With r2SCAN, we obtain for Tl₅Na₃ in No. 139 an electrons per atom (filled shells, Tl 6s) of 1.6, a band centre from the Fermi level (filled shells, Tl 6s) of -6.10 eV, an electrons per atom (filled shells, Tl 6p) of 1.9 and a band centre from the Fermi level (filled shells, Tl 6p) of -2.23 eV.
Calculations on GdSrLiTe₃ in No. 63 with r2SCAN+rVV10 yield an energy above hull of 23 meV/atom, a cohesive energy of 4.22 eV/atom, a density of 5.69 g/cm³ and a formation energy with spin-orbit coupling of -1.651 eV/atom.
Calculations on Al₄CuNi₂Co in No. 166 with r2SCAN yield a mean Bader charge (Co) of -1.97 e, a mean Bader charge (Ni) of -1.98 e, a mean Bader charge (Cu) of -1.40 e and a mean Bader charge (Al) of 1.83 e.
With r2SCAN, we obtain for Pd₈La₂Sb in No. 38 a nearest neighbours (Pd–Sb) of 2.48 Å, a nearest neighbours (Pd–Pd) of 2.69 Å and a nearest neighbours (La–Pd) of 2.95 Å.
With r2SCAN, we obtain for Al₃Ni₄Sc₂ in No. 64 a permittivity at 633 nm (ε1) of -5.4 and a permittivity at 633 nm (ε2) of 18.
With r2SCAN, we obtain for Ru₂Zr₃Si₄ in No. 12 a formation energy of -0.88 eV/atom.
With r2SCAN with spin–orbit coupling, we obtain for ScKFr₂Br₆ in No. 225 a valence spin splitting of 0.00 meV, a valence spin splitting coefficient α of 0.00 eV Å, a conduction spin splitting of 0.00 meV and a conduction spin splitting coefficient α of 0.00 eV Å.
With r2SCAN+U, we obtain for FeBiO₃ in No. 15 a volume of 12.4 Å³/atom. When FeBiO3 (R3c) is measured, the volume is 12.48 Å³/atom (diffraction).